DFT results

Q: What does DFT (PBEsol) give for Al₂In₃B₂N₇ (space group I4mm) (at 6 GPa)?
A: The calculated E_gap is 0.00 eV.

Task: estimate the HSE06 hybrid DFT result for lanthanum aluminium oxide (space group Pm3̄m) (on the lattice of LaFeO3).
Answer: calculated E_gap 4.70 eV
In the lab, unstrained LaAlO3 (R-3c) shows a band gap of 5.6 eV (single crystal, optical measurement).

Q: What does B1WC give for BaMgAg2Nb2O8 (space group P-3)?
A: The calculated E_gap is 3.76 eV.

Q: What does HSE06 hybrid DFT give for CdRhSr₂N (space group P4/mmm) (+1% uniaxial strain along [001])?
A: The calculated E_gap is 0.00 eV.

Task: estimate the HSE12 result for SnHfTe₄ (space group P3̄m1) (at 2 GPa).
Answer: calculated E_gap 0.00 eV

Q: What does HSE06 hybrid DFT give for WAu4 (space group I4/mmm)?
A: The calculated E_gap is 0.00 eV.

Q: What does HSE06 hybrid DFT give for Ga₄MoVZr (space group I4̄m2)?
A: The calculated E_gap is 0.00 eV.

Q: What does HISS give for Sn₂Mn₂Sm (space group I4/mmm) (remark: not the ground state)?
A: The calculated E_gap is 0.00 eV.